Calculated properties

- IrNiGe2 in P21/m: PET-OMat-S (machine-learned potential) atomic volume 15.0 Å³/atom
- ZrSiTe in P4/nmm: DFT-PBE atomic volume 22.9 Å³/atom [observed: volume = 21.58 Å³/atom (diffraction)]
- calcium lanthanum ruthenium oxide (Ca2LaRuO6) in R-3: SevenNet-l3i5 (machine-learned potential) atomic volume 14.4 Å³/atom
- zinc tin oxide (ZnSn3O4) in P4mm: PBE+D3(BJ) atomic volume 17.0 Å³/atom
- Ga2Al2PN3 in Amm2, Ama2 order: DFT-PBE atomic volume 13.4 Å³/atom
- tetragonal TiBaO3, +3% biaxial strain parallel to (110): DFT (LDA) atomic volume 12.9 Å³/atom [observed: unstrained TiBaO3 (P4mm): volume = 12.81 Å³/atom (298 K, diffraction)]
- Hf2CN in Pm: DFT (r2SCAN) atomic volume 12.0 Å³/atom
- RuMoN2 in P3m1: DFT-PBE atomic volume 12.0 Å³/atom
- TiCu in P-6m2, at 7.5 GPa: RPBE atomic volume 14.1 Å³/atom [observed: TiCu (P4/mmm) at ambient pressure: volume = 14.08 Å³/atom (diffraction)]
- magnesium zinc oxide (Mg6ZnO7) in R-3m, -1.2% biaxial strain parallel to (0001): DFT-PBE atomic volume 9.5 Å³/atom
- rhombohedral KAsF6 in R-3: DFT (r2SCAN) atomic volume 13.6 Å³/atom [observed: volume = 14.17 Å³/atom (291 K, diffraction)]
- Rb2PbCuBr6 in P4/mmm, at 1.5 GPa: DFT-PBE atomic volume 33.4 Å³/atom
- Hf2Ba2P3Br3 in P-6m2: DFT-PBE atomic volume 28.9 Å³/atom
- Y4As2S3 in P-6m2: DFT (LDA) atomic volume 24.0 Å³/atom
- tantalum oxide (Ta2O5) in Cmmm, initial symmetry P2/m: MACE-MPA-0 (machine-learned potential) atomic volume 14.2 Å³/atom [observed: Ta2O5 (Pmmm): volume = 12.73 Å³/atom (diffraction)]
- SbB2N3 in Cm: DFT-PBE atomic volume 15.2 Å³/atom